{"formula": "tetragonal RbP3", "sg": "I4/mcm, tetragonal", "xc": "M06-SX", "computed band gap Eg [eV]": 2.09}
{"formula": "TiMoCo6", "sg": "P4/mmm", "xc": "DFT (PBEsol)", "density of electronic states g(E) within roughly 0.2 eV on either side of the Fermi level [states/eV per atom]": 0.933, "G_VRH [GPa]": 154.3, "E_Hill [GPa]": 387.7, "elastic stiffness c11 [GPa]": 410.3, "elastic stiffness c12 [GPa]": 194.4, "elastic stiffness c13 [GPa]": 193.8}
{"formula": "rhombohedral NbCo3Si4", "sg": "R3, rhombohedral", "xc": "DFT (PBEsol)", "density of electronic states g(E) within roughly 0.2 eV on either side of the Fermi level [states/eV per atom]": 0.828}
{"formula": "rhombohedral CaHgCl2", "sg": "R-3m, rhombohedral", "xc": "DFT (PBEsol)", "K0 [GPa]": 8}
{"formula": "trigonal HfSi2C3", "sg": "P3m1, trigonal", "xc": "DFT (PBEsol)", "remark": "without LO-TO splitting", "maximum zone-center phonon frequency (no LO-TO splitting) [1/cm]": 893}
{"formula": "Ti2AlAg", "sg": "P4/mmm", "xc": "r2SCAN meta-GGA", "lattice parameter a [Å]": 3.939, "c lattice constant [Å]": 4.219, "calculated density [g/cm3]": 5.851, "⟨dNN⟩ [Å]": 2.785}
{"formula": "Ag2TeI4", "sg": "I4/m", "case": "+1.6% biaxial strain in the (100) plane", "xc": "AM05", "strain energy [meV/atom]": 0.660, "average in-plane stress (tensile positive) [GPa]": 0.174}
{"formula": "orthorhombic ScIrGa2", "sg": "Cmcm, orthorhombic", "xc": "vdW-DF2", "remark": "doubtful: it relaxed to a cell whose proportions differ from the given one's by over 8%", "density of electronic states g(E) within roughly 0.2 eV on either side of the Fermi level [states/eV per atom]": 0.670}
{"formula": "tetragonal lutetium tantalate (LuTaO4)", "sg": "I41/a, tetragonal", "xc": "DFT (PBEsol)", "low-frequency dielectric constant": 26.1, "lab value": "LuTaO4 (M'-type fergusonite, P2/a, P2/c): static permittivity 16.2 (ceramic, 300 K, infrared reflectivity fit)"}
{"formula": "Cs2Ag2ZnHgSe4", "sg": "C222", "xc": "r2SCAN meta-GGA", "directionally averaged hole effective mass (harmonic mean) [m_e]": 0.541, "highest phonon frequency at q = 0 for the cell used in the calculation [1/cm]": 167.8}
{"formula": "Pd2In", "sg": "Fd-3m", "case": "on the lattice of Ni2In", "xc": "DFT (PBEsol)", "density of electronic states g(E) within roughly 0.2 eV on either side of the Fermi level [states/eV per atom]": 0.601}
{"formula": "Sc4LiMg", "sg": "P-1", "xc": "r2SCAN+D3(BJ)", "remark": "doubtful: the cells may differ in a second way, such as a distortion that only some of them made, so their differences needn't come from the stated change", "density of electronic states g(E) within roughly 0.4 eV on either side of the Fermi level [states/eV per atom]": 1.129, "alloy formation enthalpy from the Cmcm parent compounds Sc2Mg and Sc2Li [meV/atom]": -1.214}
{"formula": "TaNbGe", "sg": "Fmmm", "case": "-2% uniaxial strain along [001]", "xc": "HSE06 hybrid DFT", "density of electronic states g(E) within roughly 0.2 eV on either side of the Fermi level [states/eV per atom]": 0.457, "strain energy [meV/atom]": 6.243, "uniaxial stress (+ tensile, − compressive) [GPa]": -5.844}
{"formula": "rhombohedral Zr3N2", "sg": "R-3m, rhombohedral", "case": "+2.4% [1-100] uniaxial strain, lateral dimensions fixed", "xc": "HSEsol", "density of electronic states g(E) within roughly 0.2 eV on either side of the Fermi level [states/eV per atom]": 0.312, "strain energy [meV/atom]": 10.22, "uniaxial stress (+ tensile, − compressive) [GPa]": 9.355}
{"formula": "SiGe", "sg": "P-6m2", "case": "+3.6% shear strain between [0001] and [11-20]", "xc": "HSE06 hybrid DFT", "computed smallest direct gap [eV]": 1.194, "strain energy [meV/atom]": 4.605, "shear stress component [GPa]": 1.915}
{"formula": "orthorhombic ordered Ga0.5Al0.5As0.5Sb0.5", "sg": "Pmm2, orthorhombic", "case": "(001)-plane biaxial strain: -1.6%", "xc": "MACE-MPA-0 (machine-learned potential)", "strain energy [meV/atom]": 3.132, "average in-plane stress (tensile positive) [GPa]": -1.188}
{"formula": "HfPtSSe3", "sg": "Pm", "xc": "r2SCAN+D3(BJ)", "computed band gap Eg [eV]": 0.50}
{"formula": "hexagonal MnPd5", "sg": "P-62m, hexagonal", "xc": "r2SCAN meta-GGA", "remark": "not the ground state; without LO-TO splitting", "maximum zone-center phonon frequency (no LO-TO splitting) [1/cm]": 214}
{"formula": "tetragonal CrMoPt8", "sg": "P4/m, tetragonal", "xc": "r2SCAN+rVV10", "density of electronic states g(E) within roughly 0.2 eV on either side of the Fermi level [states/eV per atom]": 1.012, "DOS spin polarization near EF [%]": 9.03, "highest spin moment of any atom [μ_B]": 3.046}
{"formula": "MnGa4", "sg": "Im-3m", "case": "at 2 GPa", "xc": "LDA+SOC", "density of electronic states g(E) within roughly 0.4 eV on either side of the Fermi level [states/eV per atom]": 0.514, "highest spin moment of any atom [μ_B]": 0.834, "magnitude of the largest atomic orbital magnetic moment [μ_B]": 0.003, "lab value": "MnGa4 (Im-3m): ordered moment 0.8 μB (for Mn, at 1.5 K, by neutron powder diffraction, on a polycrystal)"}
{"formula": "trigonal Ba2CdH6", "sg": "P-3m1, trigonal", "xc": "DFT (PBEsol)", "directionally averaged hole effective mass (harmonic mean) [m_e]": 0.530, "G_VRH [GPa]": 31.73, "E_Hill [GPa]": 76.94, "elastic stiffness c11 [GPa]": 89.72, "elastic stiffness c12 [GPa]": 23.28}
{"formula": "tetragonal LaLiBi2", "sg": "P4/nmm, tetragonal", "case": "in the LaPdBi2 lattice", "xc": "r2SCAN meta-GGA", "density of electronic states g(E) within roughly 0.2 eV on either side of the Fermi level [states/eV per atom]": 0.266}
{"formula": "tetragonal CuPt4Al5", "sg": "P4/m, tetragonal", "xc": "TM", "volume per atom [A^3/atom]": 14.0}
{"formula": "cubic ScNi2In", "sg": "Fm-3m, cubic", "xc": "WC+SOC", "density of electronic states g(E) within roughly 0.2 eV on either side of the Fermi level [states/eV per atom]": 0.617, "average Fermi velocity [10⁵ m/s]": 4.861}